Calculated properties

Calculations on the (0 1 0) surface of ordered Ge0.5Si0.5O2 (space group P2_1/c) (8.7 Å thick layer) with LDA (remark: doubtful: it includes the strain energy of another functional's geometry) yield an E_surf of 1.42 J m⁻².
Calculations on Hf3Ge2 (space group P4/mbm) with MS2 yield a density of states within about 0.4 eV of the Fermi energy of 0.630 states/eV per atom.
With PBE, we obtain for the (11-20) surface of PdCoO2 delafossite (7.0 Å thick layer) an electron work function of 4.48 eV. When PdCoO2 (R-3m) is measured, the work function is 7.8 eV (single crystal, (0001) face, scanning tunnelling microscopy).
With AM05, we obtain for Hf2Sn2S7Se (space group Cm) a calculated largest energy gap near the Fermi level of 0.232 eV and a calculated electronic gap between occupied and empty levels of 0.232 eV.
Calculations on the (0 1 0) surface of HfTi2NbN4 (space group C2/m) (4.6 Å thick layer) with r2SCAN+SOC yield an electron work function of 3.33 eV.
Calculations on PbSnSTe (space group R3m) with PBE yield a lowest zone-centre optic mode frequency (negative when imaginary) of 25.54 cm⁻¹.
Calculations on Ge8S4Te3Se (space group Cm) with HSE06 yield a calculated bandgap energy of 0.90 eV.
Calculations on a 2D sheet of NbSSe (space group P3m1) (4 monolayers) with LDA yield a calculated bandgap energy of 0.00 eV.
Calculations on Ti3MoW2Se12 (space group P-62m) with LDA+SOC (remark: doubtful: the average over energy may be far from the value at the Fermi level itself, and can even change the other way) yield a density of states within about 0.4 eV of the Fermi energy of 0.341 states/eV per atom.
With PBE, we obtain for Ga2Sc3AlB2N8 (space group C2) (remark: doubtful: the cell and its end members may not have kept one structure) an E_mix (ref. GaAl2BN4 and GaSc2BN4, both Aem2) of 102.3 meV atom⁻¹.
Calculations on the (11-20) surface of CdZn4S4Se (space group R3m) (7.9 Å thick layer) with PBE yield an average nearest-neighbour interatomic distance of 2.340 Å, a film thickness t from the outermost nuclear positions of 7.089 Å and a shortest nearest-neighbor distance of 2.269 Å.
Calculations on a 2D sheet of WSeS (tungsten sulfide selenide) (space group P-3m1) (1-layer slab) with LAK (remark: doubtful) yield an ionisation energy of 5.18 eV.
Calculations on the (0 1 0) surface of Ga2Al2N3As (space group Cm) (8.4 Å thick layer) with PBE yield an ionisation energy of 4.86 eV.
With PBE+D3(BJ), we obtain for a sheet of AgAlCl4 (space group C2/m) (4 layers) a cleavage energy of 0.22 J m⁻².
Calculations on CaAgAs (space group P6_3/mmc) with PBEsol yield a ΔHf of -0.76 eV/atom.
With optB88-vdW, we obtain for SnGeSe2S2 (space group P2/m) a ΔHf of -0.33 eV/atom.
With LDA, we obtain for the (100) surface of InB2P3 (space group Imm2) (6.8 Å film) a CBM depth below vacuum of 4.73 eV.
With r2SCAN+rVV10, we obtain for a sheet of Bi3SbTe6 (space group Cm) (1 layer) a CBM depth below vacuum of 4.26 eV.
With HSEsol, we obtain for a neutral oxygen vacancy (V_O) (site 2 of 4) in HfSn3O8 (space group Pmmm) (supercell size: 24 atoms) a calculated largest energy gap near the Fermi level of 1.613 eV and a calculated electronic gap between occupied and empty levels of 1.613 eV.
Calculations on a bromine atom occupying a tellurium lattice site (Br_Te) in a sheet of HfSeTe (1 of 12 replaced) with PBEsol yield a lattice parameter along the a axis of 3.783 Å, a distance between the outermost atomic planes of 3.403 Å, an average distance from the dopant site to its 3 nearest neighbors of 2.786 Å and a change in the in-plane area per atom of -0.659 %.
With PBE+D3(BJ), we obtain for the (1 1 0) surface of c-boron monophosphide (19.2 Å thick layer) (remark: doubtful: it includes the strain energy of another functional's geometry) an E_surf of 2.42 J m⁻².
Calculations on the (1 1 0) surface of rock-salt lead monoselenide (space group Fm-3m) (13.2 Å thick layer) with rSCAN yield an ionisation energy of 4.92 eV.
Calculations on the (11-20) surface of CsBiF6 (caesium hexafluorobismuthate) (space group R-3) (8.2 Å thick layer) with r2SCAN+rVV10 (remark: doubtful: it includes the strain energy of another functional's geometry) yield an E_surf of 0.17 J m⁻².
Calculations on tetragonal rutile tin(IV) oxide with PBEsol yield a calculated bandgap energy of 1.01 eV. Measurements on it find a band gap of 3.6 eV (n-type).
With rev-vdW-DF2, we obtain for a sheet of HfZrSeS5 (space group Pm) (1 layer) (remark: doubtful) a CBM depth below vacuum of 4.98 eV.
With r2SCAN+rVV10, we obtain for a neutral tin vacancy (V_Sn) (site 1 of 3) in Sn3Ge2SiN8 (space group Pm) (supercell size: 28 atoms) a calculated largest energy gap near the Fermi level of 0.609 eV and a calculated electronic gap between occupied and empty levels of 0.609 eV.
With PBE, we obtain for the (0 1 0) surface of CaLaCu4Ge4 (space group C2/m) (8.4 Å thick layer) an electron work function of 3.97 eV.
Calculations on ordered In0.5Ga1.5O3 (space group R3) with GW (G0W0 from PBE) yield a calculated bandgap energy of 3.70 eV. In experiments on In0.5Ga1.5O3 (alloy), the band gap is 4.55 eV (film).
Calculations on a neutral hafnium vacancy (V_Hf) in a sheet of HfO2 (hafnium(IV) oxide) (supercell size: 36 atoms) with PBE yield a M_tot per cell of 4 μ_B and a maximum site-projected spin moment of 0.276 μ_B.
With PBE, we obtain for TaWSi4 (space group C2/m) a density of states within about 0.4 eV of the Fermi energy of 0.250 states/eV per atom.
Calculations on a neutral tin-on-tellurium antisite defect (Sn_Te) in SnTe2 (tin ditelluride) (space group I4_1/amd) (24-atom supercell, Te-rich conditions) with MACE-MPA-0 (machine-learned potential) yield a defect formation energy of 0.12 eV.
With r2SCAN, we obtain for a neutral H interstitial in In2GaN3 (space group P3m1) (36-atom cell) a calculated largest energy gap near the Fermi level of 0.205 eV and a calculated electronic gap between occupied and empty levels of 0.000 eV.